r2SCAN+U+rVV10 run on FeCl₃ (iron(III) chloride) in Fddd, orthorhombic (remark: the magnetic order is undecided) finished: net magnetic moment μ = 1.2 μB/atom
DFT-PBE run on LaAuSn in P6₃mc, hexagonal finished: formation energy = -0.9 eV/atom
r2SCANh run on Ba₂ZnS₃ in Pnma, orthorhombic finished: computed band gap = 3.0 eV [observed: band gap 3.18 eV (powder, optical absorption spectrum)]
DFT (r2SCAN) run on CdInAsS in R3m, rhombohedral finished: volume per atom = 27 Å³/atom
hybrid DFT (HSE06) run on ThTiO₄ in P2₁/c, monoclinic finished: computed band gap = 4.6 eV
DFT (r2SCAN) run on B2 HfCo finished: bulk elastic modulus = 152 GPa
DFT (r2SCAN) run on LiBaP7 in Ama2 finished: formation energy = -0.5 eV/atom
r2SCAN+rVV10 run on LiMn₂ScSe₄ in P2₁/c, monoclinic finished: maximum magnetic moment on an individual atom = 4.31 Bohr magnetons, net magnetization = 0.00 T, FM stabilisation energy against the most favourable competing order = -86 meV per magnetic atom
r2SCAN+D4 run on AlNbCl₈ in Pmmn, orthorhombic finished: formation energy = -1.7 eV/atom
HSEsol run on CsTlCa₂Br₆ in Fm3̄m, cubic finished: formation energy = -1.9 eV/atom
DFT (r2SCAN) run on Ba₂MnSbO₆ in I4/mmm, tetragonal finished: crystal density = 6.76 g/cm³, cohesive energy per atom = 5.14 eV/atom
DFT (r2SCAN) run on Rb3CuF5 in Immm finished: crystal density = 4.19 g/cm³, decomposition energy (negative if stable) = 49 meV/atom, cohesive energy per atom = 3.74 eV/atom
DFT (r2SCAN) run on Cs₃Ca₂Br₄Cl₃ in I4/mmm, tetragonal finished: net magnetic moment μ = 0.0 μB/atom
r2SCAN+U+rVV10 run on MgMnCl₄ in R3̄m, rhombohedral (remark: the magnetic order is undecided) finished: net magnetic moment μ = 0.8 μB/atom
DFT (r2SCAN) run on BiAsO4 in P21/m finished: net magnetic moment μ = 0.0 μB/atom
DFT-PBE run on LiCrVF₆ in P4₂nm, tetragonal finished: net magnetic moment μ = 0.7 μB/atom